Simulation summary

galena (lead(II) sulfide) was studied in DFT-LDA, where its compression modulus equals 66 GPa. Measurements on PbS (Fm-3m) find a bulk modulus of 52.9 GPa.

Cu$_{2}$LiNaSe$_{2}$ [P4mm, #99] (+3% strain along the [001] axis, no transverse cell relaxation) was studied in DFT (PBEsol) (remark: without LO-TO splitting), where its ω$_{max}$(Γ) equals 224 1/cm.

Within SevenNet-l3i5 (machine-learned potential), CaCu5-type Co$_{5}$La (+2% isotropic strain within the (0001) plane) is found to have an average volume per atom of 15 Å³/atom. Experiment gives unstrained Co5La (P6/mmm) a volume of 14.96 Å³/atom (diffraction).

Ni$_{3}$Pt$_{2}$Fe$_{3}$ [Pmmm, #47] (under +3% shear between [100] and [010]) was studied in r2SCAN meta-GGA, where its mean density of states in a window of roughly ±0.2 eV centred on E$_{F}$ equals 0.512 states/eV per atom, its spin polarisation in the vicinity of the Fermi level equals -47.30 % and its maximum local spin moment equals 3.240 μB.

Sn$_{3}$Cu$_{12}$Sb [Pmm2, #25] (-0.75% isotropic strain within the (001) plane) was studied in PET-OMat-S (machine-learned potential), where its average volume per atom equals 15 Å³/atom.

Within rVV10, Sn$_{2}$PBr [Amm2, #38] (at p = 1.5 GPa) is found to have a unit-cell edge length a of 4.227 Å, a unit cell dimension b of 4.303 Å, a c-axis length of 11.92 Å, a theoretical density of 5.334 g/cc, a nearest-neighbor distance averaged over all atoms of 2.777 Å and a d$_{avg}$ (P site to first-shell neighbours) of 2.523 Å.

Within r²SCAN+rVV10, SnS$_{2}$ (tin(IV) sulfide) [I-42d, #122] is found to have a compression modulus of 20 GPa. Measurements on SnS2 (P-3m1) find a bulk modulus of 27.9 GPa.

OsNiBa$_{2}$O$_{6}$ [P-3m1, #164] was studied in PBE+U, where its maximum local spin moment equals 1.820 μB. Experiment gives it an ordered moment of 1.47 μB (for Ni, 5 K, neutron powder diffraction).

ZrHf$_{5}$N$_{6}$ [P2/m, #10] (+0.5% axial strain in the [010] direction) was studied in r2SCAN meta-GGA, where its largest N–ligand distance in the first coordination shell equals 2.313 Å and its mean ε$_{trans}$ equals -0.142 %.

Within HSE06@PBE, α-quartz silicon dioxide [P3$_{2}$21, #154] (+2% axial strain in the [0001] direction) is found to have a theoretical energy gap of 7.6 eV. In the lab, unstrained SiO2 (P3221) shows an optical gap of 9.65 eV (low-loss EELS onset).

SnHfSi$_{2}$O$_{8}$ [I-4m2, #119] was studied in SevenNet-l3i5 (machine-learned potential), where its compression modulus equals 201 GPa.

NbAs (niobium arsenide) [I4$_{1}$md, #109] (+1% isotropic strain within the (001) plane) was studied in DFT (PBEsol), where its softest optical mode frequency at q = 0 (negative if unstable) equals 143.1 1/cm.

Rh (rhodium metal) [P6$_{3}$/mmc, #194] was studied in MACE-MPA-0 (machine-learned potential), where its softest optical mode frequency at q = 0 (negative if unstable) equals 94.00 1/cm.

Within DFT (PBEsol), Co$_{6}$HfGe$_{3}$Si$_{3}$ [P-6m2, #187] (+0.75% axial strain in the [11-20] direction) is found to have a theoretical energy gap of 0.0 eV.

Within MACE-MPA-0 (machine-learned potential), SnZnMn$_{6}$C$_{2}$ [P4/mmm, #123] (+3.6% axial strain in the [100] direction) is found to have an average volume per atom of 12 Å³/atom.

NiCuCoRh [Cm, #8] was studied in SevenNet-0 (machine-learned potential), where its formation energy from the elements equals 0.1 eV per atom.

MnNiF4 [Cmmm] (+2% biaxial strain in the (001) plane) was studied in PBE+U, where its maximum local spin moment equals 4.470 μB.

Within DFT (PBE), 3R-RhCuO$_{2}$ is found to have a theoretical energy gap of 0.6 eV. Experimentally, it has an optical gap of 1.9 eV (roughly, at an unstated temperature, by diffuse reflectance, on a powder).

Within DFT (PBE), NiCo$_{3}$Si$_{8}$ [Pmmm, #47] (+3% strain along the [001] axis, no transverse cell relaxation) is found to have a nearest-neighbor distance averaged over all atoms of 2.335 Å, a shortest Co nearest-neighbour distance of 2.330 Å and a largest Co–ligand distance in the first coordination shell of 2.369 Å.

Within LAK, Ag$_{2}$KCs$_{3}$Sb$_{2}$ [Pm, #6] (+3% isotropic strain within the (001) plane) is found to have a theoretical energy gap of 1.4 eV.

α-titanium (biaxially strained by +1% in the (0001) plane, cell otherwise fixed) was studied in MEAM (force field), where its ΔE vs. the undeformed cell equals 2.795 meV/atom and its average in-plane stress (tensile positive) equals 2.521 GPa.

BaMnF4 [Cmc21] (spins ferromagnetic) was studied in LDA+U, where its maximum local spin moment equals 4.540 μB. Experiment gives BaMnF4 (Cmc21) an ordered moment of 4.8 μB (for Mn, neutron diffraction).

Ge$_{2}$SnSiO$_{8}$ [Immm, #71] (-1.6% isotropic strain within the (010) plane) was studied in MACE-MPA-0 (machine-learned potential), where its ΔE vs. the undeformed cell equals 9.650 meV/atom and its average in-plane stress (tensile positive) equals -9.977 GPa.

Within Stillinger-Weber (force field), ordered Cd$_{0.8}$Hg$_{0.2}$Te [P3m1, #156] is found to have a Voigt–Reuss–Hill shear modulus of 18.72 GPa, a Hill Young's modulus E$_{H}$ of 48.98 GPa, a single-crystal elastic constant C11 of 68.99 GPa, a single-crystal elastic constant C12 of 30.98 GPa, a single-crystal elastic constant C13 of 27.74 GPa and a single-crystal elastic constant C33 of 72.12 GPa.

Fe$_{4}$TaSc [P6$_{3}$mc, #186] was studied in PET-OMat-S (machine-learned potential), where its average volume per atom equals 14 Å³/atom.

Within PBE+D3, AlB$_{3}$N$_{4}$ [Imm2, #44] is found to have an average electron effective mass of 0.65 mₑ.

Within PET-MAD-S 1.6+D3(BJ) (machine-learned potential), ordered Mg$_{0.5}$Zn$_{0.5}$O [R-3m, #166] is found to have an average volume per atom of 9 Å³/atom.

Within DFT (PBEsol), V$_{2}$BiLiO$_{7}$ [C2, #5] (+0.8% axial strain in the [001] direction) is found to have a unit-cell edge length a of 7.097 Å, a unit cell dimension b of 8.706 Å, a c-axis length of 4.957 Å, a theoretical density of 4.720 g/cc, a nearest-neighbor distance averaged over all atoms of 1.789 Å and a shortest Bi nearest-neighbour distance of 2.215 Å.

ordered W$_{0.2}$Mo$_{0.8}$ [I4/m, #87] (+1.5% isotropic strain within the (100) plane) was studied in DFT-LDA, where its theoretical energy gap equals 0.0 eV.

Within rSCAN, Ba3WO6 [Fm-3m] (remark: doubtful: it includes the strain energy of another functional's geometry) is found to have a formation energy from the elements of -2.9 eV per atom.

InGaN2 [Cm] (-1% uniaxial strain along [001]) was studied in SevenNet-l3i5 (machine-learned potential), where its ΔE vs. the undeformed cell equals 0.715 meV/atom and its longitudinal stress in uniaxial tension (+) or compression (−) equals -1.645 GPa.

AlGa$_{2}$As$_{2}$Sb [Imm2, #44] (-0.75% axial strain in the [100] direction) was studied in PET-OMAD-S (machine-learned potential), where its ΔE vs. the undeformed cell equals 0.363 meV/atom and its longitudinal stress in uniaxial tension (+) or compression (−) equals -0.657 GPa.